In experiments on MoS1.5Se0.5 (alloy, P63/mmc), the optical gap is 1.79 eV (1 layer, photoluminescence). Calculations on trigonal ordered MoS₁.₅Se₀.₅ in #156 (+1.2% uniaxial strain along [1-100]) with PBE+D3(BJ) yield a computed Eg of 0.68 eV. Calculations on trigonal ordered In₀.₅Ga₀.₂₅Al₀.₂₅N in #156 with HSEsol yield a computed Eg of 1.35 eV. With GGA-PBE, we obtain for orthorhombic NiGe (at 6 GPa) a computed Eg of 0.00 eV. Calculations on trigonal AuCu₅Sn₆ in #164 (-1.5% uniaxial strain along [0001]) with GGA-PBEsol yield a computed Eg of 0.00 eV. Experimentally, unstrained CrVO4 (orthorhombic CrVO4-type (phase III), Cmcm) has a band gap of 2.62 eV (powder, 300 K, optical absorption). With GGA-PBEsol, we obtain for orthorhombic CrVO₄ in #63 (+0.8% biaxial strain in the (010) plane) (remark: not the ground state) a computed Eg of 0.41 eV. Calculations on monoclinic NbMoCN in #5 (-1% biaxial strain in the (001) plane) with DFT-LDA yield a computed Eg of 0.00 eV. Calculations on monoclinic ZnSiO₃ in #12 (-1.5% uniaxial strain along [010]) with HSE06@PBE yield a computed Eg of 4.79 eV. Experiment gives unstrained VH0.5 (alloy) a band gap of 0 eV (a metal, no gap). Calculations on monoclinic V₂H in #12 (+3% biaxial strain in the (001) plane) with PBE+rVV10L yield a computed Eg of 0.00 eV. Calculations on rhombohedral ZnSiN₂ in #160 with r2SCAN meta-GGA yield a computed Eg of 1.17 eV. Calculations on trigonal ordered In₀.₅Ga₀.₅P₀.₅Sb₀.₅ in #156 with r2SCAN meta-GGA yield a computed Eg of 0.33 eV. Calculations on monoclinic Hf₂TaNi₂Si₃ in #8 with GGA-PBEsol yield a computed Eg of 0.00 eV. Calculations on orthorhombic WNb in #65 with DFT-LDA yield a computed Eg of 0.00 eV. Calculations on monoclinic ordered SnSi₁.₅Ge₀.₅Sb₄ in #6 with HSE03 yield a computed Eg of 0.00 eV. Calculations on orthorhombic BaCl2 in Pnma (-0.75% biaxial strain in the (100) plane) with HSE06@PBE yield a computed Eg of 6.28 eV. In experiments on PbSnO3 (Fd-3m) at ambient pressure, the band gap is 2.8 eV (powder, UV-vis diffuse reflectance). With GW (G₀W₀@PBE), we obtain for cubic perovskite PbSnO₃ (at 7.5 GPa) a computed Eg of 3.26 eV. When CsTe2O6 (R-3m) is measured, the band gap is 1.36 eV (powder, diffuse reflectance). With GGA-PBEsol, we obtain for cubic CsTe₂O₆ in #227 a computed Eg of 0.00 eV. With GGA-PBE, we obtain for tetragonal HfPdNi₂Ge₂ in #99 a computed Eg of 0.00 eV. Experiment gives unstrained BaTiO3 (Pm-3m) a band gap of 3.41 eV (thermal gap from high-temperature equilibrium conductivity (above 600 C), conductivity minimum vs PO2). With GGA-PBEsol, we obtain for cubic BaTiO₃ in #221 (+1.5% biaxial strain in the (001) plane, other dimensions held) a computed Eg of 1.68 eV. When Mo0.5W0.5Se2 (monolayer, P63/mmc) is measured, the optical gap is 1.57 eV (monolayer, 300 K, photoluminescence). With PBE+D3(BJ), we obtain for WMoSe4 in Pmma (+1% biaxial strain in the (001) plane) a computed Eg of 0.82 eV. Calculations on monoclinic TiMoSe₂Te₂ in #6 (at 1.5 GPa) with PBE+D3(BJ) yield a computed Eg of 0.00 eV. Calculations on orthorhombic Pb₃ZrSn₂O₉ in #65 with GGA-PBEsol yield a computed Eg of 2.57 eV. With GGA-PBEsol, we obtain for HfGeO4 in Pmn21 (-1.6% biaxial strain in the (001) plane) a computed Eg of 3.91 eV. Calculations on monoclinic Si₈C₃Ge₅ in #6 (at 8 GPa) with r2SCAN meta-GGA yield a computed Eg of 0.00 eV. As measured, unstrained MgAgSb (I-4c2) has a band gap of 0.16 eV (estimate from experiment). With GGA-PBEsol, we obtain for cubic MgAgSb in #216 (+1.2% biaxial strain in the (001) plane) a computed Eg of 0.00 eV.